K2UZrO6 in Fm-3m, #225 by r²SCAN → volume per atom 14.7 Å³/atom
Cs3PbMn2Cl9 in P-3m1, #164 by r2SCAN+U+rVV10 → volume per atom 29.1 Å³/atom
Zr6TiZn5 in Cmmm, #65 by r²SCAN → volume per atom 18.8 Å³/atom
MgNi4Sn in F-43m, #216 by r²SCAN → volume per atom 13.1 Å³/atom
C16H12CoN8 in P-1, #2 by r2SCAN+rVV10 → volume per atom 10.5 Å³/atom [expt.: volume 11.13 Å³/atom (293 K, diffraction)]
Cu2IrIn in P4/mmm, #123 by r²SCAN → volume per atom 14.3 Å³/atom
Pd8SnSb2 in C2/m, #12 by r²SCAN → volume per atom 16.8 Å³/atom
KNa2Tl3I6 in C2/m, #12 by r2SCAN+rVV10 → volume per atom 39.1 Å³/atom
LaCuAsP in Imm2, #44 by r²SCAN → volume per atom 20.4 Å³/atom
BaCu2F7 in C2/c, #15 by r²SCAN → volume per atom 12.7 Å³/atom
Mg3PdAu4 in P4/mmm by r²SCAN → volume per atom 17.0 Å³/atom
CaB2O4 in P63 by r²SCAN → volume per atom 8.9 Å³/atom [expt.: CaB2O4 (Pccn): volume 10.35 Å³/atom (diffraction)]
CdReO4F in C2/m, #12 by r²SCAN → volume per atom 16.7 Å³/atom
Ag2BO2F in Cmcm, #63 by r²SCAN → volume per atom 15.0 Å³/atom
Ti8In in I4/mmm by r²SCAN → volume per atom 17.8 Å³/atom
Nb6WSn in Pm-3, #200 by r²SCAN → volume per atom 18.1 Å³/atom